Computed values

According to DFT-HSE06, Ac₂Lu₂Te₅S (Cm, #8) (ε_biax = -1.6% in the (010) plane) has a cell volume per atom of 32.2 Å3/atom. According to DFT-r2SCAN, Ni₃PdGa₈ (Pm3̄m, #221) has a formation energy of -0.35 eV/atom. At the SCAN level, MoWFe₆Si₄ (I4/mmm, #139) (remark: doubtful: it includes the strain energy of another functional's geometry) shows an energy relative to the composition-weighted average of WFe₃Si₂ and MoFe₃Si₂ in their P4/mmm forms of -0.652 meV per atom. According to DFT-PBEsol, L12 Ni₃Si (-1% uniaxial strain parallel to [110]) (remark: without LO-TO splitting) has a highest optical phonon frequency at Γ of 344 cm^-1. At the DFT-r2SCAN level, ordered Zr₀.₅Hf₀.₅Ir₃ (P4/mmm, #123) shows a formation energy of -0.82 eV/atom. According to DFT-HSE06, Ba₃Cu₂Cd₂As₄ (P3̄m1, #164) has a theoretical energy band gap of 0.88 eV. According to DFT-r2SCAN, LiAgMgSiSe₃Te (P1, #1) has a frequency of the lowest Γ-point optical mode (negative values denote imaginary frequencies) of 45.91 cm^-1. According to rVV10, As₄Te₅ (P2₁/m, #11) has a formation energy of 0.09 eV/atom. At the DFT-r2SCAN level, CaAl₂Se₄ (I422, #97) shows a cell volume per atom of 25.4 Å3/atom. At the r2SCANh level, TeO₂ (Fdd2, #43) (shear strain of +4.5% between the [100] and [010] directions) (remark: doubtful: the step to a band edge, which was taken from another method's bands, may not hold here) shows a theoretical energy band gap of 4.24 eV. Experimentally, unstrained TeO2 (amorphous) has an optical gap of 3.44 eV. At the DFT-PBEsol level, HfSiO4 (I41/amd) (-2% uniaxial strain along [110]) shows a cell volume per atom of 10.7 Å3/atom. In the lab, unstrained HfSiO4 (I41/amd) shows a volume of 10.73 Å³/atom (diffraction). At the DFT-PBEsol level, Ba2Au4ZnGaIn2 (C222) shows an a-axis length of 6.351 Å, a lattice parameter b of 11.77 Å, a c lattice constant of 6.400 Å, a ρ_calc of 9.903 g/cm3 and an average nearest-neighbor distance ⟨dNN⟩ of 2.871 Å. At the DFT-r2SCAN level, cubic SrF2 (Fm-3m) (+3% shear strain between [001] and [110]) (remark: without LO-TO splitting) shows a highest optical phonon frequency at Γ of 292 cm^-1. Experimentally, unstrained SrF2 (fluorite, Fm-3m) has a highest zone-centre phonon of 383 cm⁻¹ (300 K). According to DFT-PBEsol, InB₃P₂Sb₂ (P4̄m2, #115) (remark: without LO-TO splitting) has a highest optical phonon frequency at Γ of 630 cm^-1. According to DFT-HSE06, CrB-type WB (+0.5% uniaxial strain parallel to [001]) has a cell volume per atom of 10.3 Å3/atom. In experiments on unstrained WB (I41/amd), the volume is 10.27 Å³/atom (diffraction). According to PET-OMAD-S (machine-learned potential), ordered Mg₀.₅Zn₀.₅O (Cmmm, #65) (ε_biax = +1.5% in the (001) plane) has a cell volume per atom of 12.6 Å3/atom. According to PET-MAD-S 1.6+D3(BJ) (machine-learned potential), Li5PS (P4/mmm) has an elastic stiffness coefficient c44 of 54.86 GPa, a Poisson's ratio (Voigt–Reuss–Hill average) of 0.130, a polycrystalline longitudinal sound velocity of 7.673 km s⁻¹, a transverse wave speed cT in a polycrystalline solid of 5.006 km s⁻¹ and a Debye temperature (elastic) of 683.0 K. According to DFT (LDA), Cu₂GeTe₃ (Imm2, #44) (ε_biax = -2% in the (010) plane) has a theoretical energy band gap of 0.00 eV. According to PBEsol+SOC, rock-salt SnTe (Fm-3m) (+1% biaxial strain in the (111) plane) has a strain energy per atom of 1.288 meV per atom and a ⟨σ∥⟩ (tension positive) of 0.660 GPa. At the DFT-r2SCAN level, HfPdCuGa₂ (I4̄m2, #119) (fixed HfPdCuSi₂ cell) (remark: without LO-TO splitting) shows a highest optical phonon frequency at Γ of 345 cm^-1. According to SevenNet-l3i5 (machine-learned potential), Cd₄SSe₂Te (P4/mmm, #123) has a cell volume per atom of 24.4 Å3/atom. At the r2SCAN+rVV10 level, V₂Mn₃Al (Cmmm, #65) (+0.8% uniaxial strain parallel to [100]) (remark: doubtful) shows a magnetic moment of 0.68 μB per atom. According to PET-OMAD-S (machine-learned potential), CaAg₅ (P6/mmm, #191) has a formation energy of -0.15 eV/atom. According to DFT-PBEsol, Ga₅AlP₂As₄ (R3, #146) has a cell volume per atom of 21.8 Å3/atom.